DFT results

Within PBEsol, Nb₂BN in Cmcm, no. 63 is found to have a shear modulus μ of 191 GPa and an E-modulus of 474 GPa.
Measurements on InS (Pnnm) find a band gap of 1.9 eV (orthorhombic). orthorhombic InS in Pnnm was studied in DD-RSH-CAM with spin-orbit coupling, where its computed electronic band gap equals 1.94 eV.
Experimentally, WSe2 (P63/mmc) has a band gap of 1.3 eV (2H, time-resolved ARPES). Within HSE06, 2H-WSe2 in P63/mmc is found to have a computed electronic band gap of 1.53 eV.
Pd2AsSe in P-6m2 was studied in r2SCAN+rVV10, where its shear modulus μ equals 23 GPa and its E-modulus equals 65 GPa.
RbInTe₂ (rubidium indium telluride) in I4/mcm, no. 140 was studied in r2SCAN, where its net magnetic moment μ equals 0.00 μ_B/atom.
SrLaPb6 in P4/mmm was studied in r2SCAN, where its mass per unit volume equals 9.93 g/cc, its E_hull (compound itself excluded from the hull) equals 0 meV per atom, its cohesion energy equals 3.32 eV/atom and its density of states at the Fermi energy equals 0.66 per eV per atom.
Within HSE06, Zn2SeS in I-42d is found to have a computed direct band gap of 2.75 eV, a computed SOC-corrected band gap of 2.67 eV, a mass per unit volume of 4.67 g/cc and an E_hull (compound itself excluded from the hull) of 7 meV per atom.
Within r2SCAN+rVV10, CaCe(PO4)2 in I-4m2 is found to have a mass per unit volume of 4.18 g/cc, an E_hull (compound itself excluded from the hull) of -49 meV per atom and a cohesion energy of 6.16 eV/atom.
La₆Al₁₁NbO₂₈ (lanthanum aluminum niobium oxide) in C2, no. 5 was studied in Meep, on r2SCAN with the gap of HSE06, where its ER of the wire-grid polarizer (WGP) at 193 nm equals 6.3 dB and its WGP transmission T (λ = 193 nm) equals 67 %.
The (102) surface of Cd4TeSe3 in I-42m was studied in r2SCAN+rVV10, where its surface formation energy equals 0.44 J/m².
Within a Pourbaix diagram (r2SCAN, with tabulated energies of ions and oxides), MoSi2-type Al₂Fe (pH: 7) is found to have an aqueous decomposition free energy ΔG_pbx at 1.23 V and pH 7 of 6.52 eV/atom, a fraction of atoms, not counting oxygen and hydrogen, that pass into solution or the gas phase at pH 7 and a potential of 1.23 V of 0.00 % and a volume ratio of oxygen-containing solid products to the parent phase at pH 7 and 1.23 V of 3.1.
Within r2SCAN, TiVC2 in R-3m is found to have a computed electronic band gap of 0.00 eV.
Within r2SCAN, inverse perovskite PbNd₃N (110) is found to have an electron work function of 2.48 eV.
BaSiP₂ in C2/c, no. 15 was studied in phonons at Γ and the response to a field (r2SCAN), where its ε_static as supplied to AMSET equals 23.5 and its ħω_po equals 16 meV.
Within PBEsol, BaZr₄Te₈ (barium zirconium telluride) in R-3m, no. 166 is found to have a resistivity ρ at 300 K of 119.8 uOhm cm.
Within r2SCAN+U, cobalt rhodite (CoRh₂O₄) in Fd-3m, no. 227 is found to have a shear modulus μ of 61 GPa and an E-modulus of 167 GPa.